Formula; Symmetry; Case; experiment; Theory; Calculated band gap E_g [eV]
V4CrW; P2/m; -; -; mBEEF; 0.00
Rb2CdF2Cl2; I4/mmm; external pressure of 1.5 GPa; -; hybrid DFT (HSE06); 5.41
CaHfSb2; R3m; -; -; hybrid DFT (HSE06); 0.00
Pb4CdSe5; R-3m; -; -; GW (G0W0@PBE); 0.60
Sn4Si3Ge; Cm; -; -; hybrid DFT (HSE06); 0.43
Ag3AuSe2; R32; constrained to the Ag3AuS2 lattice; unstrained Ag3AuSe2 (I4132): band gap = 0.9 eV (powder, diffuse reflectance); r²SCAN+D4; 1.06
HgZn2SeTe2; Imm2; uniaxial strain ∥ [010]: -0.5%; -; DFT (r2SCAN); 0.65
In2Sb2S3Se3; R3m; under biaxial strain of -2% in the (0001) plane; -; DSH; 1.31
InBr2Cl; P1; -; -; DFT-LDA; 2.60
WSSe; R3m; -; WSSe (R3m): optical gap = 1.84 eV (film, 1 layer, photoluminescence band centre); B3LYP; 1.93
Mg2TaN3; C2/m; -; -; r²SCAN+D3(BJ)-ATM; 1.53
CrNi2; P63/mmc; -; -; DFT (PBEsol); 0.00
Zn2Cd2SSe2Te; P1; -; -; TPSSh; 1.71
Er3InN; Pm-3m; -; -; LDA (VWN); 0.00
ScTaO4; I-4m2; uniaxial strain ∥ [001]: -0.75%; -; hybrid DFT (HSE06); 3.70
HgGa2PbBr4; C2/m; -; -; hybrid DFT (HSE06); 2.45